Calculated properties

Formula; Space group; Case; Method; Remark; EA [eV]; expt.
CaF2; -; (111) film, about 9 Å thick, with Cl for the outermost F; GGA-PBEsol; -; 2.94; -
rutile tin(IV) oxide; -; (001) face, t_film = 6.4 Å; revTPSS; -; 5.81; SnO2 (P42/mnm): electron affinity = 4.8 eV
Al2NP; P3m1; (11-20) surface, 5.2 Å film; GGA-PBE; -; 3.97; -
orthorhombic Ag2SO4; Fddd; (001) surface, 15.3 Å film; HSE06@PBE; -; 4.51; -
BiSb3Te6; Pm; nanosheet, 1L; LAK; -; 3.98; -
Si2Ge2H; -; nanosheet, outermost H replaced by Cl; HSE06@PBE; -; 5.11; -
ordered In0.5Ga0.5Se; Cm; nanosheet, 3-layer; PBEsol+D3; -; 4.08; -
ordered InP0.6As0.4; I-4m2; (100) face, t_film = 8.4 Å; r²SCAN; -; 3.88; -
ordered Ga0.5Al0.5Te; -; nanosheet, at an in-plane biaxial strain of -0.8%; HSEsol; doubtful; 3.44; -
magnesium hafnium oxide (MgHf2O5); Cmcm; (001) face, t_film = 10.4 Å; HSE06@PBE; -; 1.50; -
In3PAsSb; Imm2; (010) face, t_film = 8.7 Å; GGA-PBE; -; 3.99; -
B1 cadmium monosulfide; -; (001) face, t_film = 13.6 Å; LAK; -; 4.53; CdS (P63mc): electron affinity = 4.8 eV (single crystal, photoemission)